Crystal, Symmetry, Case, experimental value, Functional, Remark, Result
rock salt manganese(II) oxide, -, -, ordered moment 4.79 μB (for Mn), r2SCAN, -, spin contribution to the Mn magnetic moment 4.18 μ_B
delafossite PdCrO2, -, -, -, rVV10, -, isotropic modulus of rigidity 63.0 GPa; tensile modulus (isotropic) 168 GPa; Poisson coefficient ν in the isotropic approximation 0.334; elastic stiffness c11 221 GPa; elastic stiffness c12 97.0 GPa; elastic stiffness c13 132 GPa
dichromium nitride (Cr2N), #162, -, volume 9.97 Å³/atom (diffraction), rVV10, -, volume 10.0 Å3/atom
V4O7, P-1, -, volume 10.04 Å³/atom (diffraction), LAK, -, volume 10.3 Å3/atom
fluorite-type cobalt disilicide, -, -, Debye temperature 510 K, r2SCAN+D4, -, compressional wave velocity vp 7.79 km s⁻¹; S-wave velocity VS 3.98 km s⁻¹; ΘD 570 K
AlB2-type magnesium diboride, #191, -, "bulk modulus 155 GPa (hexagonal MgB2 (AlB2 type), powder, 300 K, synchrotron x-ray diffraction in diamond anvil cell)", "PBEsol, Reuss's bound, as under hydrostatic pressure", -, compression modulus 147 GPa
gamma-silver tungstate, -, -, "band gap 3.21 eV (powder, diffuse reflectance)", HSE06, -, theoretical band-gap energy 3.37 eV
C40 niobium disilicide, -, -, "a = 4.795, c = 6.589 Å (CrSi2 type)", BLYP, -, lattice parameter a 4.910 Å; c lattice constant 6.678 Å
chalcopyrite copper gallium sulfide, #122, -, -, vdW-DF-cx, -, isotropic modulus of rigidity 35.7 GPa; tensile modulus (isotropic) 93.9 GPa; Poisson coefficient ν in the isotropic approximation 0.315; elastic stiffness c11 113 GPa; elastic stiffness c12 69.3 GPa; elastic stiffness c13 70.3 GPa
ZnTe, F-43m, -, C44 31.2 GPa (300 K), revTPSS, -, elastic stiffness c33 66.4 GPa; elastic stiffness c44 31.0 GPa; elastic stiffness c66 31.0 GPa
BaHgS2, Pmc21, -, -, r2SCAN-L, -, E_f -1.33 eV per atom
CePt, #63, -, "formation enthalpy -207.6 kJ/mol (298 K, high temperature calorimetry)", rVV10, -, E_f -1.11 eV per atom
T′-Nd2CuO4, I4/mmm, -, "volume 13.57 Å³/atom (293 K, diffraction)", RPBE, -, volume 14.4 Å3/atom
rock salt cobalt(II) oxide, #225, -, volume 9.65 Å³/atom (diffraction), rev-vdW-DF2, -, volume 9.0 Å3/atom
rock salt europium telluride, #225, -, "C11 93.6 GPa (single crystal, 77.6 K, ultrasonic velocities), C12 6.7 GPa (single crystal, 77.6 K, ultrasonic velocities)", r2SCAN+rVV10, -, isotropic modulus of rigidity 26.6 GPa; tensile modulus (isotropic) 64.6 GPa; Poisson coefficient ν in the isotropic approximation 0.215; elastic stiffness c11 104 GPa; elastic stiffness c12 4.9 GPa; elastic stiffness c13 4.9 GPa
CaTa2O6, Pnma, -, volume 12.41 Å³/atom (diffraction), PBEsol, -, volume 12.3 Å3/atom
gold(I) iodide (AuI), #138, -, -, r2SCAN0, -, theoretical band-gap energy 3.97 eV
Cs2Hg3I8, #8, -, -, r2SCAN, -, E_f -0.83 eV per atom
zinc blende copper(I) iodide, -, -, "formation enthalpy -67.8 kJ/mol (marshite, 298 K)", "r2SCAN+rVV10, corrected for spin-orbit coupling", -, E_f -0.15 eV per atom
antifluorite K2Se, Fm-3m, on the r2SCAN+rVV10 structure, -, QSGW, -, theoretical band-gap energy 5.13 eV
tetragonal barium carbide, #139, -, -, AM05, -, theoretical band-gap energy 1.50 eV
ilmenite iron(II) titanate, #148, -, "a = 5.09, c = 14.07 Å (ilmenite)", MS2, -, lattice parameter a 5.011 Å; c lattice constant 13.114 Å
CsCl-type thallium chloride, -, at the r2SCAN+rVV10 geometry, "smallest direct gap 3.41 eV (CsCl structure, 4.2 K, X6+ to X6-)", an optimally tuned hybrid with spin-orbit coupling, -, theoretical minimum direct band gap 3.19 eV
delafossite palladium cobaltate, #166, -, -, B3LYP, -, E_f -1.15 eV per atom
ferrosilite (ferrous metasilicate), #61, -, "shear modulus 52 GPa (295 K, Voigt-Reuss-Hill average of measured elastic constants), Poisson's ratio 0.28 (295 K, Voigt-Reuss-Hill average of measured elastic constants)", r2SCAN, -, isotropic modulus of rigidity 52.7 GPa; tensile modulus (isotropic) 132 GPa; Poisson coefficient ν in the isotropic approximation 0.251; elastic stiffness c11 150 GPa; elastic stiffness c12 60.0 GPa; elastic stiffness c13 32.4 GPa
Na3Sn2ClF6, #167, -, -, PBE0, -, volume 17.7 Å3/atom
CsCl-type ammonium chloride, #215, -, -, r2SCAN, -, elastic stiffness c33 47.4 GPa; elastic stiffness c44 13.3 GPa; elastic stiffness c66 13.3 GPa
HoIr, Pm-3m, -, -, revPBE+D3, 4f moments left out, spin contribution to the Ir magnetic moment 0.00 μ_B
rutile nickel fluoride, #136, -, "C33 220.8 GPa (300 K, ultrasonic pulse superposition), C44 46.5 GPa (300 K, ultrasonic pulse superposition), C66 99.4 GPa (300 K, ultrasonic pulse superposition)", RPBE, -, elastic stiffness c33 175 GPa; elastic stiffness c44 37.3 GPa; elastic stiffness c66 73.8 GPa
sodium lutetium sulfide (NaLuS2), #166, based on the r2SCAN crystal structure, -, "G₀W₀@r2SCAN, plus r2SCAN's shift by spin-orbit coupling", -, theoretical band-gap energy 3.97 eV
chalcopyrite copper indium telluride, -, -, "band gap 0.95 eV (chalcopyrite, 298 K)", BEEF-vdW, -, theoretical band-gap energy 0.00 eV
rock-salt NaBr, Fm-3m, -, "formation enthalpy -361 kJ/mol, or -1.871 eV/atom (compiled standard enthalpy)", BLYP, -, E_f -1.68 eV per atom